Computed values

Formula & Symmetry & Theory & Remark & Energy of formation [eV per atom] & measured \\
\hline
rhombohedral Sb₂Se₃ & - & vdW-DF-C09 & - & -0.3 & Sb2Se3 (Pnma): formation enthalpy -128 kJ/mol (at 298.15 K, by direct synthesis calorimetry) \\
Al2TeSe & P-6m2 & LDA & doubtful: it includes the strain energy of another functional's geometry & -0.5 & - \\
cerium yttrium lutetium oxide (CeYLu₂O₆) & R32 & MACE-MPA-0 (machine-learned potential) & - & -3.6 & - \\
Au2HgInSn & P-6m2 & MACE-MPA-0 (machine-learned potential) & - & -0.1 & - \\
TaNbO5 & Pm & rSCAN & doubtful: it includes the strain energy of another functional's geometry & -2.9 & - \\
copper tin oxide (CuSnO₂) & Pm & r2SCAN+D3(BJ) & doubtful: it includes the strain energy of another functional's geometry & -1.0 & - \\
cubic ZrO2 & Fm-3m & PW91 & doubtful: it includes the strain energy of another functional's geometry & -3.5 & ZrO2 (phase not stated): formation enthalpy -1080 kJ/mol (298 K) \\
ordered W₀.₅Mo₀.₅S₀.₇₅Te₁.₂₅ & Pm & optB88-vdW & - & -0.4 & - \\
MgFeNi3Al5 & P3m1 & PBE & - & -0.4 & - \\
tin platinum sulfide (SnPtS₄) & P3m1 & LDA & doubtful: it includes the strain energy of another functional's geometry & -0.5 & - \\
ordered Zn₀.₅Hg₀.₅I₂ & P4̄m2 & PBE+D3(BJ) & - & -0.7 & - \\
Al2AsSb & P-4m2 & rSCAN & - & -0.4 & - \\